ZnP<sub>2</sub> in Pna2<sub>1</sub>, #33, at 5 GPa; HSE06; computed band gap E<sub>g</sub>: 2.2 eV; vs observed: ZnP2 (P41212) at ambient pressure: band gap = 2.14 eV (300 K, indirect absorption edge)
WTiCrC3 in P3m1; GGA-PBEsol; computed band gap E<sub>g</sub>: 0.0 eV
AgIn3As2S2 in P-4m2; GGA-PBEsol; computed band gap E<sub>g</sub>: 0.0 eV
Sc<sub>2</sub>In<sub>2</sub>As<sub>3</sub>F<sub>3</sub> in C2, #5, on the lattice of Sc2In2P3F3; GGA-PBEsol (remark: doubtful: the gap is so narrow that the bands may be crossed or inverted); computed band gap E<sub>g</sub>: 0.0 eV
Ag<sub>2</sub>ZnSiSe<sub>2</sub>Te<sub>2</sub> in C2, #5, +2% uniaxial strain along [100]; GGA-PBEsol; computed band gap E<sub>g</sub>: 0.2 eV
GdNiPb<sub>2</sub> in P4/nmm, #129; r²SCAN+SOC; computed band gap E<sub>g</sub>: 0.0 eV
Si<sub>2</sub>HCl<sub>5</sub> in P2<sub>1</sub>/c, #14, +3.6% uniaxial strain along [001], other dimensions held; HSE06+D3; computed band gap E<sub>g</sub>: 6.2 eV
BiAs<sub>7</sub>Se<sub>12</sub> in Pm, #6; LC-ωPBE; computed band gap E<sub>g</sub>: 4.6 eV
Mo<sub>2</sub>WVSe<sub>5</sub>Te<sub>3</sub> in Pm, #6, at 1.5 GPa; r²SCAN+D3(BJ); computed band gap E<sub>g</sub>: 0.0 eV
MoNiB<sub>2</sub> in Pnma, #62; GGA-PBEsol; computed band gap E<sub>g</sub>: 0.0 eV
Ta3N5 in Cmcm, -1.5% uniaxial strain along [001]; HSE06; computed band gap E<sub>g</sub>: 2.2 eV
ordered Ba<sub>0.25</sub>Sr<sub>0.75</sub>TiO<sub>3</sub> in Amm2, #38, on the lattice of BaSr3Zr4O12; r²SCAN; computed band gap E<sub>g</sub>: 2.1 eV; vs observed: Ba0.25Sr0.75TiO3 (alloy, Pm-3m): band gap = 3.4 eV (film, UV-vis spectrophotometry)
V<sub>2</sub>FeGaN in P4/mmm, #123; HSE06 (remark: doubtful); computed band gap E<sub>g</sub>: 0.0 eV
In2Al2PAs3 in Cmm2; r²SCAN; computed band gap E<sub>g</sub>: 1.4 eV
AgAuAl2S4 in P2221, on the lattice of AgAuGa2S4; r²SCAN; computed band gap E<sub>g</sub>: 1.7 eV
C<sub>2</sub>H<sub>9</sub>N<sub>5</sub>S<sub>7</sub> in P-1, #2; HSE06+D3(BJ); computed band gap E<sub>g</sub>: 1.4 eV
CO<sub>2</sub> in Pa-3, #205; evGW0@PBEsol; computed band gap E<sub>g</sub>: 11.1 eV
ordered Mg<sub>0.4</sub>Cd<sub>0.6</sub>S<sub>0.2</sub>Se<sub>0.8</sub> in Imm2, #44; DD-r²SCANH; computed band gap E<sub>g</sub>: 2.8 eV
LaBiS in P4/nmm, #129, -0.8% biaxial strain in the (001) plane; v2-sregTM; computed band gap E<sub>g</sub>: 0.0 eV
Mg<sub>2</sub>Pd<sub>2</sub>Ga in Immm, #71; WC; computed band gap E<sub>g</sub>: 0.0 eV
RuCo<sub>2</sub>NiAl<sub>2</sub> in P3m1, #156; r²SCAN+SOC; computed band gap E<sub>g</sub>: 0.0 eV
Pd<sub>7</sub>Sn<sub>3</sub> in C2/m, #12, +2% biaxial strain in the (001) plane; HSE03; computed band gap E<sub>g</sub>: 0.0 eV
N in C222<sub>1</sub>, #20, at 0.5 GPa; LDA; computed band gap E<sub>g</sub>: 6.5 eV; vs observed: N2 (Pa-3): optical gap = 8.5 eV (film, 6 K, VUV absorption)
Ba2ScTaO6 in P4/mmm, -1.5% uniaxial strain along [001]; PBE0; computed band gap E<sub>g</sub>: 3.1 eV; vs observed: unstrained Ba2ScTaO6 (Fm-3m): band gap = 4.66 eV (powder, diffuse reflectance)